Computed values

Formula & Symmetry & System & expt. & Method & Volume [A^3/atom] \\
\hline
As1 Cu1 Mg1 P1 Y1 & Cm, #8 & - & - & HSE12+SOC & 19.9 \\
AZTS & I4̄, #82 & - & - & PET-OMat-S (machine-learned potential) & 23.6 \\
cubic boron nitride & - & uniaxial strain ε = +2% along [001] & unstrained BN (F-43m): volume = 5.91 Å³/atom (diffraction) & r2SCAN meta-GGA & 6.0 \\
Ca3 O6 Se1 & R3̄, #148 & - & - & PBE0 & 12.1 \\